Simulation summary

CaMgSe2 in R-3m | DFT (r2SCAN) | average volume per atom: 23.1 Å^3/atom
scandium arsenide Sc3As in Pnma | DFT (r2SCAN) | average volume per atom: 21.8 Å^3/atom
mercury osmium oxide HgOsO4 in Cmmm | DFT (r2SCAN) | average volume per atom: 13.5 Å^3/atom
magnesium titanium nitride Mg4Ti3N6 in R-3m | DFT (r2SCAN) | average volume per atom: 10.6 Å^3/atom
ruthenium gallium arsenide Ru2GaAs in P2_1 | DFT (r2SCAN) | average volume per atom: 14.4 Å^3/atom
CsRbSiTe3 in P21/c | r²SCAN+rVV10 | average volume per atom: 42.4 Å^3/atom
RuRh in Pmma | DFT (r2SCAN) | average volume per atom: 13.6 Å^3/atom
B4As3P in Pmn2_1 | DFT (r2SCAN) | average volume per atom: 13.2 Å^3/atom
strontium pyrotantalate in Cmc2_1 | DFT (r2SCAN) | average volume per atom: 14.0 Å^3/atom; vs expt.: volume = 13.84 Å³/atom (diffraction)
SrMg3Be4Si8P16 in P-4 | LAK | average volume per atom: 19.6 Å^3/atom
Tl2TiF6 in P-3m1 | DFT (r2SCAN) | average volume per atom: 16.1 Å^3/atom
vanadium sulfide V5S6 in P-31c | DFT (r2SCAN) | average volume per atom: 16.3 Å^3/atom
titanium copper silicide TiCuSi in Pnma, spin-restricted | DFT (r2SCAN) | average volume per atom: 13.6 Å^3/atom
Ti2CoRu2Si in P-3m1 | DFT (r2SCAN) | average volume per atom: 13.3 Å^3/atom
La3NBr3 in I4_132 | r²SCAN+rVV10 | average volume per atom: 26.4 Å^3/atom
scheelite-type YAsO4 in I41/a | DFT (r2SCAN) | average volume per atom: 11.7 Å^3/atom; vs expt.: YAsO4 (I41/amd): volume = 12.40 Å³/atom (diffraction)
cadmium tin nitride in R-3m | r²SCAN+rVV10 | average volume per atom: 14.8 Å^3/atom
copper tantalum sulfide CuTaS2 in P-3m1 | DFT (r2SCAN) | average volume per atom: 16.9 Å^3/atom
chalcopyrite silver aluminium sulfide | r²SCAN+rVV10 | average volume per atom: 21.0 Å^3/atom; vs expt.: volume = 20.80 Å³/atom (diffraction)
MoSi2O7 in Cc | r²SCAN+U | average volume per atom: 15.3 Å^3/atom
cerium titanium oxide CeTi2O6 in C2/m | PBE0 | average volume per atom: 12.3 Å^3/atom; vs expt.: CeTi2O6 (C2/c): volume = 12.28 Å³/atom (diffraction)
SrLa8Zr7N16 in P-1 | DFT (r2SCAN) | average volume per atom: 15.1 Å^3/atom
CsPd2Rh2O8 in P21/m | DFT (r2SCAN) | average volume per atom: 17.6 Å^3/atom
sodium calcium nickel chloride NaCa2NiCl3 in P4/mmm | r²SCAN+rVV10 | average volume per atom: 24.4 Å^3/atom